Simulation summary

formula	space group	case	functional	remark	result	experimental value
Mn₂BiSbSe₄I₂	Cm	-	MACE-MPA-0 (machine-learned potential)	-	cell volume per atom 28.3 Å³ per atom	-
Ge₂Bi₂S₂Te₃	Cm	-	SevenNet-0 (machine-learned potential)	-	ΔH_f -0.18 eV atom⁻¹	-
InGaP2	Pmn21	(100) surface, 10.0 Å film	PBE+D3(BJ)	-	conduction band minimum below the vacuum level 4.16 eV	-
AgP₂BiSe₆	P2₁	-	DFT (LDA)	doubtful	conduction-band effective mass 0.70 m_e	-
β-iron tetraphosphide	-	(001) slab, 13.7 Å film	DFT-PBEsol	doubtful	surface formation energy 1.07 J m-2	-
TiSnSSe3	Pm	sheet, 1 layer	DFT (LDA)	-	work function φ 5.88 eV	-
FeSi-type manganese silicide	-	-	DFT-PBE	-	electronic density of states near the Fermi level (within about 0.2 eV) 0.618 states/eV per atom; spin polarization around the Fermi energy -51.83 %; largest atomic spin magnetic moment 0.995 μB	ordered moment = 0.4 μB (cubic B20, for Mn, 0 K)
InGaS₃	R3c	-	DFT-PBEsol	-	stiffness matrix element C13 54.05 GPa; stiffness matrix element C33 127.5 GPa; stiffness matrix element C44 17.99 GPa	-